According to PBE+U, BaV2Nb2O9 [Cmc21] has a formation energy of -2.88 eV per atom.
At the LDA level, SnHg3S4 [P4/mmm] (remark: doubtful: it includes the strain energy of another functional's geometry) shows a formation energy of -0.28 eV per atom.
According to MACE-MPA-0 (machine-learned potential), AlCoSbZr6 [P-62m, #189] (remark: doubtful: it relaxed to a cell whose proportions differ from the given one's by over 8%) has a formation energy of -0.46 eV per atom.
According to r2SCAN+rVV10, AsNiO6V [Cc, #9] (remark: doubtful: it includes the strain energy of another functional's geometry) has a formation energy of -1.77 eV per atom.
At the GGA-PBEsol level, Ti4AlSiC2 [Pm] shows a formation energy of -0.65 eV per atom.
At the r²SCAN level, Se2Te2WZr [P3m1, #156] (remark: doubtful: it includes the strain energy of another functional's geometry) shows a formation energy of -0.60 eV per atom.
According to MACE-MPA-0+D3(BJ) (machine-learned potential), BiO6Pb2Sc [Pmm2, #25] has a formation energy of -1.81 eV per atom.
According to MACE-MPA-0 (machine-learned potential), C2SiZr [P3m1, #156] (P3m1 order with 12% unlike pairs) has a formation energy of -0.06 eV per atom.
At the PET-MAD-S 1.6 (machine-learned potential) level, δ-Al3Pd2 [P-3m1, #164] shows a formation energy of -0.79 eV per atom.
In the lab, CsC8 (phase not stated) shows a formation enthalpy of -20.2 kcal/mol (298 K). At the RPBE level, cesium graphite (CsC8) [Fddd, #70] shows a formation energy of -0.16 eV per atom.
In experiments on ZrC (Fm-3m), the formation enthalpy is -207.1 kJ/mol, or -1.073 eV/atom (298 K). At the PET-OMat-S (machine-learned potential) level, zirconium carbide (ZrC) [P63/mmc, #194] (started as P63/mmc) shows a formation energy of -0.73 eV per atom.
At the GGA-PBEsol level, MnTe2Zn [P-3m1, #164] (remark: not the ground state) shows a formation energy of -0.05 eV per atom.
At the GGA-PBEsol level, CoGePd5Si2 [Pm, #6] shows a formation energy of -0.63 eV per atom.
At the PET-OMAD-S (machine-learned potential) level, Nb2S3Se [P-6m2, #187] (P-6m2 order with 20% unlike pairs) (remark: doubtful: it includes the strain energy of another functional's geometry) shows a formation energy of -1.06 eV per atom.
At the MACE-MPA-0 (machine-learned potential) level, GaScO3 [I4/mcm] shows a formation energy of -2.10 eV per atom.
At the PBE+U level, CrNiO6Ti2 [R3, #146] shows a formation energy of -2.72 eV per atom.